DFT results

CrVTeBr3 [Ima2] was studied in r²SCAN+U+rVV10, where its maximum local magnetic moment equals 3.37 μ_B, its net magnetization equals 0.44 T, its magnitude of the spin polarization at the Fermi level equals 100 % and its ferromagnetic stabilization energy relative to the lowest competing magnetic order equals 9.8 meV per magnetic atom.
Within DFT (r2SCAN), the lithium manganese oxide Li3MnO4 [Pmn21] (remark: the magnetic order is undecided) is found to have a maximum local magnetic moment of 1.48 μ_B, a net magnetization of 0.00 T and a ferromagnetic stabilization energy relative to the lowest competing magnetic order of 0.0 meV per magnetic atom.
Within r²SCAN+U, the nickel hafnium oxide Ni2HfO4 [Fd-3m] is found to have a maximum local magnetic moment of 1.71 μ_B, a net magnetization of 0.59 T and a ferromagnetic stabilization energy relative to the lowest competing magnetic order of 1 meV per magnetic atom.
Within r²SCAN+U, Pb2FeTaO6 [R3m] is found to have a maximum local magnetic moment of 3.97 μ_B, a net magnetization of 0.00 T and a ferromagnetic stabilization energy relative to the lowest competing magnetic order of -155 meV per magnetic atom. Experimentally, Pb2FeTaO6 (alloy, R3m) has an ordered moment of 3.08 μB (for Fe, 10 K, neutron powder diffraction).
Within r²SCAN+U, the sodium manganese fluoride NaMn2F6 [P42nm] is found to have a maximum local magnetic moment of 4.12 μ_B, a net magnetization of 0.00 T and a ferromagnetic stabilization energy relative to the lowest competing magnetic order of -16.2 meV per magnetic atom.
the lithium manganese cadmium arsenide Li2Mn4CdAs4 [Pmm2] was studied in DFT (r2SCAN), where its maximum local magnetic moment equals 4.01 μ_B, its net magnetization equals 0.00 T and its ferromagnetic stabilization energy relative to the lowest competing magnetic order equals -415 meV per magnetic atom.
Tl2Cu3Pd2PtO8 [C2/c] was studied in r²SCAN+rVV10, where its maximum local magnetic moment equals 0.53 μ_B, its net magnetization equals 0.00 T and its ferromagnetic stabilization energy relative to the lowest competing magnetic order equals -35 meV per magnetic atom.
Within r²SCAN+U, SrMn3O4 [P21/m] is found to have a maximum local magnetic moment of 3.97 μ_B, a net magnetization of 0.00 T and a ferromagnetic stabilization energy relative to the lowest competing magnetic order of -102 meV per magnetic atom.
the sodium nickel technetium oxide Na2NiTcO4 [P2/c] was studied in r²SCAN+U, where its maximum local magnetic moment equals 1.68 μ_B, its net magnetization equals 0.00 T and its ferromagnetic stabilization energy relative to the lowest competing magnetic order equals -30 meV per magnetic atom.
FeGe3O7(OH) [Pm] was studied in DFT (r2SCAN), where its maximum local magnetic moment equals 3.81 μ_B, its net magnetization equals 0.00 T and its ferromagnetic stabilization energy relative to the lowest competing magnetic order equals -54 meV per magnetic atom.
Ba2MnSiO6 [Pmc21] was studied in r²SCAN+U, where its maximum local magnetic moment equals 2.47 μ_B, its net magnetization equals 0.00 T and its ferromagnetic stabilization energy relative to the lowest competing magnetic order equals -137 meV per magnetic atom.
Within DFT-PBE, ScCrHfO5 [Cc] is found to have a maximum local magnetic moment of 2.36 μ_B, a net magnetization of 0.00 T and a ferromagnetic stabilization energy relative to the lowest competing magnetic order of -1 meV per magnetic atom.